Simulation summary

Calculations on Ga3Al2N4P (R3m) (-1% biaxial strain in the (10-10) plane) with HSE06 hybrid DFT yield a cell volume per atom of 12.3 Å³/atom.

With DFT (PBEsol), we obtain for Ag2SnTe3 (Cmc2_1) a cell volume per atom of 32.4 Å³/atom.

Calculations on Hf2TiSnC4 (P3m1) with WC yield a cell volume per atom of 14.9 Å³/atom.

Calculations on MgSn (P-6m2) with MS2 yield a cell volume per atom of 23.7 Å³/atom.

With OFR2, we obtain for BaPdPbSi2 (I4mm) a cell volume per atom of 22.8 Å³/atom.

Calculations on β-NbNO (+1% biaxial strain in the (010) plane) with r2SCAN meta-GGA yield a cell volume per atom of 10.9 Å³/atom. In experiments on unstrained NbNO (P21/c), the volume is 10.65 Å³/atom (diffraction).

With HSE12s, we obtain for Nb5Mo3 (P4/mmm) (at 1.5 GPa) a cell volume per atom of 16.6 Å³/atom.

Calculations on cobalt digermanide (Pnnm) with DFT (PBEsol) yield a cell volume per atom of 14.8 Å³/atom.

With r2SCAN+SOC, we obtain for Sc2RuMg2 (I4/mmm) a cell volume per atom of 20.6 Å³/atom.

With r2SCAN meta-GGA, we obtain for AgTi (P-6m2) a cell volume per atom of 17.3 Å³/atom. Experimentally, AgTi (P4/mmm) has a volume of 17.17 Å³/atom (diffraction).

With r2SCAN+D3(BJ), we obtain for Ag2HfI6 (R-3) a cell volume per atom of 35.2 Å³/atom.

Calculations on ordered Zr0.5Ti2.5WZn2 (I4/mmm) with r2SCAN+D3(BJ) yield a cell volume per atom of 15.8 Å³/atom.